crystal	symmetry	theory	remark	computed band gap [eV]	measured
MgAl2O4 spinel	Fd-3m	DD-RSH-CAM	-	9.32	-
Cu₅LiI₆	#5	r²SCAN+rVV10	-	1.96	-
α-zinc diphosphide	#96	DD-r²SCANH with spin-orbit coupling	-	2.20	band gap = 2.18 eV (single crystal, 293 K)
BiCuTe2	Pnma	hybrid DFT (HSE06)	-	0.76	-
Zn₂CdMg₂Te₅	#119	DD-r²SCANH with spin-orbit coupling	-	2.42	-
CuLa₃Cl₃	#214	hybrid DFT (HSE06)	-	0.00	-
HgCu₂GeSeS₃	#8	hybrid DFT (HSE06)	-	0.98	-
Rb2MgSnTe4	I-42m	hybrid DFT (HSE06)	-	1.76	-
Li2MgSnS4	I-4	hybrid DFT (HSE06)	-	3.62	-
K3PaO4	Cmmm	hybrid DFT (HSE06)	-	4.63	-
HfMgN₂	#141	G0W0 with spin-orbit coupling	-	1.88	-
CrAgO₄	#2	r²SCANh	-	1.49	-
OsSbSe	#14	DFT (r2SCAN)	-	1.24	-
CuNdO₂	#166	DFT (r2SCAN)	4f levels left out	2.65	optical gap = 3.14 eV (powder)
Y₂CSe	#166	hybrid DFT (HSE06)	-	0.30	-
Mg5SeS4	C2/m	DD-r²SCANH with spin-orbit coupling	-	4.18	-
W₅N₆	#193	hybrid DFT (HSE06)	-	0.00	-
silicon monoselenide	#62	hybrid DFT (HSE06)	-	0.00	-
zinc aluminate	#148	r²SCAN0	-	6.59	-
octalithium plumbate	#148	hybrid DFT (HSE06)	-	4.09	-
Rb₃Se₂S	#189	hybrid DFT (HSE06)	-	1.91	-
SnBeAg₂Se₄	#82	hybrid DFT (HSE06)	-	1.43	-
WScMgNaO₆	#4	hybrid DFT (HSE06)	-	5.12	-
X2-scandium oxyorthosilicate	-	hybrid DFT (HSE06)	-	6.43	-